Calculated properties

1. mercury indium sulfide thiospinel: HSEsol calculated minimum direct band gap 1.81 eV; vs experiment: smallest direct gap = 1.75 eV (optical reflection)
2. antifluorite Be2B in Fm-3m: r²SCAN, at 300 K with vibrations volume per atom 8.1 Å3/atom; vs experiment: volume = 8.49 Å³/atom (diffraction)
3. Cu₃Bi₆S₁₀I in #62: MS2 volume per atom 23.7 Å3/atom; vs experiment: volume = 23.98 Å³/atom (296 K, diffraction)
4. YSAG (yttrium scandium aluminum garnet): HSE06+D3 volume per atom 11.4 Å3/atom; vs experiment: volume = 11.55 Å³/atom (diffraction)
5. palladium cobaltate delafossite: vdW-DF2 length of lattice vector a 2.940 angstrom, c lattice constant 18.251 angstrom; vs experiment: a = 2.83, c = 17.73 Å (3R delafossite, 300 K)
6. lanthanum copper manganese sulfide La₄Cu₆MnS₁₀ in #2, at the r2SCAN geometry: HSE06 calculated bandgap 2.50 eV
7. barium mercury selenide BaHgSe₂ in #26: r2SCAN length of lattice vector a 4.411 angstrom, cell parameter along the b axis 15.017 angstrom, c lattice constant 7.681 angstrom; vs experiment: a = 4.358, b = 14.881, c = 7.59 Å (153 K, diffraction, on the paper's own axes)
8. C in Fd-3m, on the r2SCAN structure: G0W0@HSE06 calculated bandgap 6.01 eV; vs experiment: band gap = 5.5 eV (diamond, bulk)
9. gallium tribromide in #14: MACE-MPA-0 (a learned potential that was trained on PBE), at its own relaxed structure and not DFT's volume per atom 40.0 Å3/atom; vs experiment: volume = 32.76 Å³/atom (diffraction)
10. lead manganese oxide Pb₂MnO₄ in #114: BEEF-vdW (remark: in its own antiferromagnetic order) net magnetization 0.00 μB/atom
11. rhombohedral Bi2Se3 in R-3m: r²SCAN-L length of lattice vector a 4.170 angstrom, c lattice constant 30.186 angstrom; vs experiment: a = 4.14, c = 28.701 Å (rhombohedral, 300 K, hexagonal setting, powder XRD)
12. braunite Mn₇SiO₁₂: LAK spin magnetic moment of Mn 4.16 μB
13. B2 GaRu in #221: optB88-vdW ΔHf -0.22 eV per atom; vs experiment: formation enthalpy = -70.8 kJ/mol (give or take 0.024, by direct synthesis calorimetry)
14. Pd₂ZrSn intermetallic in #225: HSE06 ΔHf -0.91 eV per atom
15. 211 MAX phase chromium aluminum carbide: RPBE elastic stiffness coefficient c33 339 GPa, elastic stiffness coefficient c44 121 GPa, elastic stiffness coefficient c66 132 GPa
16. CdI2-type VCl2 in P-3m1: HSE06 length of lattice vector a 3.605 angstrom, c lattice constant 6.760 angstrom; vs experiment: a = 3.601, c = 5.835 Å (CdI2 type)
17. dimorphite (As4S3) in Pnma: revPBE+D3 ΔHf -0.05 eV per atom
18. Cu₄KAsS₄ in #4, at the r2SCAN geometry: GLLB-SC calculated minimum direct band gap 2.69 eV
19. zinc-blende CuCl in F-43m: LDA volume per atom 17.7 Å3/atom; vs experiment: volume = 19.90 Å³/atom (diffraction)
20. Mn₃Sm₂Sb₄S₁₂ in #12: rVV10 (remark: in its own antiferromagnetic order; 4f moments left out) net magnetization 0.00 μB/atom
21. cesium silver indium chloride double perovskite: revPBE+D3 calculated minimum direct band gap 1.11 eV
22. Ni3Ti-type Pd₃Zr: vdW-DF3-opt2 volume per atom 15.9 Å3/atom; vs experiment: volume = 15.74 Å³/atom (diffraction)
23. MnCoNiLi₃O₆ in #5: MS2 volume per atom 8.3 Å3/atom
24. CdLi₂GeS₄ in #31, at the r2SCAN geometry: HSE06 with spin-orbit coupling calculated bandgap 3.45 eV; vs experiment: band gap = 3.1 eV (powder, diffuse reflectance)
25. alpha-indium(I) chloride: r²SCAN0 volume per atom 30.1 Å3/atom; vs experiment: volume = 29.56 Å³/atom (diffraction)
26. RbYTe₂O₆ in #62: PBE length of lattice vector a 13.940 angstrom, cell parameter along the b axis 6.083 angstrom, c lattice constant 9.179 angstrom; vs experiment: a = 13.728, b = 6.041, c = 8.632 Å (298 K, diffraction, on the paper's own axes)
27. zabuyelite (lithium carbonate) in #15: PBE ΔHf -1.91 eV per atom; vs experiment: formation enthalpy = -1200 kJ/mol, or -2.1 eV/atom (thermochemical compilation)
28. chalcopyrite copper gallium sulfide: HSE06 electronic part of the relative permittivity (εel) 6.35; vs experiment: electronic permittivity = 6.15 (298 K)
29. TaCl3 in C2/m: HSE06, corrected for spin-orbit coupling calculated minimum direct band gap 1.45 eV
30. manganese bismuth telluride in #166: r²SCAN+D3 (remark: D3 may have made this false) elastic stiffness coefficient c33 37.0 GPa, elastic stiffness coefficient c44 18.1 GPa, elastic stiffness coefficient c66 23.9 GPa
31. perovskite samarium chromite: r²SCAN+D3 (remark: 4f moments left out) spin magnetic moment of Cr 2.33 μB
32. bismuth-I: PBE+D3 B0 40 GPa; vs experiment: bulk modulus = 34.23 GPa (single crystal, 4.2 K, from ultrasonic pulse-echo elastic constants)